| compound | space group | case | theory | remark | result | lab value |
|---|---|---|---|---|---|---|
| HfCrAgS4 | P2/m, No. 10 | - | r2SCAN meta-GGA | - | maximum site-projected spin moment 2.752 μB | - |
| CuLaNCl | R3m, No. 160 | - | PET-MAD-S 1.6 (machine-learned potential) | - | atomic volume 22.9 Å^3/atom | - |
| cubic perovskite ZrCaO3 | - | under 3 GPa | optB88-vdW | - | atomic volume 13.8 Å^3/atom | ZrCaO3 (Pm-3m) at ambient pressure: volume 12.99 Å³/atom (diffraction) |
| Al3Zr3Y2 | Amm2, No. 38 | - | SevenNet-0 (machine-learned potential) | without LO-TO splitting | ω_max(Γ) 278 cm^-1 | - |
| TaSi5C6 | P3m1 | - | MACE-MPA-0 (machine-learned potential) | - | C44 95.65 GPa; polycrystalline Poisson's ratio ν (Hill average) 0.257; longitudinal wave speed c_L in a polycrystal 8.737 km/s; polycrystalline transverse sound velocity 4.998 km/s; elastic Debye temperature θ_D 739.1 K | - |
| LaIr2Si2 | P4/nmm | +2% uniaxial strain along [001] | GGA-PBE | - | computed energy band gap 0.00 eV | unstrained LaIr2Si2 (P4/nmm): band gap 0 eV (a metal, no gap) |
| cubic TiSrO3 | - | uniaxial strain ∥ [001]: -1.5% | AM05 | - | computed energy band gap 1.78 eV | unstrained TiSrO3 (Pm-3m): band gap 3.2 eV (bulk) |
| MnNiCo2 | I4/mmm, No. 139 | - | SevenNet-0 (machine-learned potential) | doubtful: it relaxed to a cell whose proportions differ from the given one's by over 8% | G_Hill 40.56 GPa; VRH Young's modulus 107.3 GPa; C11 142.4 GPa; C12 89.12 GPa; C13 83.11 GPa; C33 118.2 GPa | - |
| rock-salt NbC | Fm-3m | on the lattice of NbN | GGA-PBE | - | mean density of states in a window of roughly ±0.2 eV centred on E_F 0.354 states/eV per atom; mean Fermi velocity ⟨v_F⟩ 8.317 10⁵ m/s; G_Hill 224.6 GPa; VRH Young's modulus 557.6 GPa; C11 793.7 GPa; C12 142.1 GPa | unstrained NbC (B1, Fm-3m): shear modulus 188 GPa (300 K); unstrained NbC (Fm-3m): Young's modulus 580 GPa; unstrained NbC (rock salt, Fm-3m): C11 620 GPa (single crystal), C12 200 GPa (single crystal) |
| SnBi | P63/mmc | - | GGA-PBEsol | doubtful: it includes the strain energy of another functional's geometry | enthalpy of formation 0.06 eV/atom | - |
| VZr2CN2 | P3m1, No. 156 | - | PET-OMAD-S (machine-learned potential) | - | atomic volume 10.9 Å^3/atom | - |
| Al5Zn4Au | Cm, No. 8 | - | GGA-PBEsol | - | atomic volume 16.9 Å^3/atom | - |
| Ni2Pt3Fe5 | P4/mmm, No. 123 | -1.5% (100) biaxial strain | revPBE | - | magnetization M 1.64 Bohr magnetons per atom | - |
| In3PAsSb | Cm, No. 8 | -1.2% (001) biaxial strain | GGA-PBEsol | - | energy relative to the unstrained structure 2.266 meV per atom; avg. in-plane stress (+ = tension) -1.025 GPa | - |
| VWS4 | P-6m2, No. 187 | - | DFT-LDA | - | magnetization M 0.04 Bohr magnetons per atom | - |
| Ta2B | P-3m1, No. 164 | at the lattice parameters of Ta2C | GGA-PBEsol | - | ρ_0λ within the basal plane 7.739 10⁻¹⁶ Ω m²; ρ_0 × λ (∥ c) 12.63 10⁻¹⁶ Ω m² | - |
| Al3Sc4N7 | C2/m, No. 12 | - | r2SCAN meta-GGA | - | atomic volume 10.1 Å^3/atom | - |
| VAg4O4 | I-4, No. 82 | +1% (100) biaxial strain | GGA-PBEsol | doubtful | mean density of states in a window of roughly ±0.2 eV centred on E_F 0.224 states/eV per atom | - |
| Sn5Ge3 | Cm | +2% uniaxial strain along [010] | GGA-PBEsol | - | mean density of states in a window of roughly ±0.2 eV centred on E_F 0.091 states/eV per atom; energy relative to the unstrained structure 2.476 meV per atom; uniaxial stress (tension positive) 1.379 GPa | - |
| Fe | I4/mmm, No. 139 | - | GGA-PBEsol | - | atomic volume 10.2 Å^3/atom | Fe (Im-3m): volume 11.77 Å³/atom (300 K, diffraction) |
| Ge4S2SeTe | Pm, No. 6 | -2% (001) biaxial strain | rev-vdW-DF2 | - | distance from Ge to its farthest first-shell neighbor 2.813 Å; out-of-plane strain ε_⊥ for the (001) orientation 0.920 % | - |
| L12 Ir3V | - | - | GGA-PBEsol | - | atomic volume 13.7 Å^3/atom | volume 13.83 Å³/atom (diffraction) |
| GaCu2BSe4 | I-4, No. 82 | - | GGA-PBEsol | - | unit cell dimension a 5.383 Å; unit cell dimension c 10.44 Å; volumetric mass density 5.746 g/cm3; mean distance to the closest neighbouring atom 2.197 Å | - |
| TiVO4 | I-4m2 | at 12 GPa | DFT-LDA | - | mean density of states in a window of roughly ±0.2 eV centred on E_F 0.461 states/eV per atom; spin polarization around the Fermi energy 71.34 %; maximum site-projected spin moment 0.674 μB | - |
| 2H-AlP | - | - | GGA-PBE | - | frequency of the lowest Γ-point optical mode (negative values denote imaginary frequencies) 104.0 cm^-1; direction-averaged optical dielectric constant 8.202 | AlP (zinc-blende, F-43m): electronic permittivity 7.5 |
| NiCo2Fe | P4/mmm, No. 123 | - | EAM (force field) | - | atomic volume 11.2 Å^3/atom | - |
| Mn2BeS2Se | P3m1, No. 156 | at the lattice parameters of BeZn2S2Se | GGA-PBE | - | mean density of states in a window of roughly ±0.2 eV centred on E_F 0.404 states/eV per atom; spin polarization around the Fermi energy -44.27 %; maximum site-projected spin moment 4.186 μB | - |
| AlInSc3N5 | Cm, No. 8 | biaxially strained by +3.6% in the (100) plane, cell otherwise fixed | r2SCAN meta-GGA | - | hole effective mass (harmonic mean over directions) 0.587 m_0; avg. in-plane stress (+ = tension) 15.71 GPa | - |
| Al3In2P5 | Imm2, No. 44 | +2% (100) biaxial strain | GGA-PBEsol | without LO-TO splitting | ω_max(Γ) 421 cm^-1 | - |
| ZrHfSe4 | C2/m, No. 12 | - | PET-OMat-S+D3(BJ) (machine-learned potential) | - | atomic volume 24.3 Å^3/atom | - |
| WSTe | R3m, No. 160 | under 4 GPa | GW (G0W0@PBEsol) | - | computed direct gap E_g,dir 1.639 eV | - |
| PtNiRuTi | P4mm, No. 99 | - | GGA-PBE | - | mean density of states in a window of roughly ±0.2 eV centred on E_F 1.066 states/eV per atom; mean Fermi velocity ⟨v_F⟩ 2.147 10⁵ m/s | - |